compound & symmetry & case & method & remark & net magnetic moment μ [μB/atom] & measured \\
\hline
Al2Mn7O6 & C2/m, #12 & - & HSE06 & - & 2.10 & - \\
Co2Cu3 & R-3m, #166 & - & HSE06 & - & 0.80 & - \\
Cd3Fe4Ge & P4/mmm, #123 & - & optB86b-vdW & - & 0.88 & - \\
Co3Fe3Ni5Pd & Pmm2, #25 & at 8 GPa & r2SCAN & - & 1.47 & - \\
Ag5Cr & C2/m, #12 & - & mTASK & - & 0.00 & - \\
CuNi & Pm-3m, #221 & - & LDA & - & 0.06 & - \\
VReFe4 & F-43m & +2% biaxial strain in the (001) plane, other dimensions held & LDA & - & 0.53 & - \\
InMn2Pt & F-43m, #216 & on the lattice of Mn2CoIn & LDA & - & 0.25 & unstrained InMn2Pt (inverse tetragonal Heusler, I-4m2): saturation moment per atom 0.4 μB (1.8 K, magnetometry) \\
L12 Co3Ti & Pm-3m, #221 & +3% biaxial strain in the (110) plane, other dimensions held & r2SCAN & doubtful & 0.70 & - \\
RuPtCoAl3 & P4mm & +1.5% biaxial strain in the (001) plane & r2SCAN & - & 0.08 & - \\
Fe3Sn & Pm-3n, #223 & - & PBEsol & - & 1.79 & Fe3Sn (P63/mmc): net moment 1.7 μB/atom (at 2 K, by SQUID magnetometry, on a single crystal) \\
CaFeGe2Pd & I-4m2, #119 & - & r2SCAN & not the ground state & 0.59 & - \\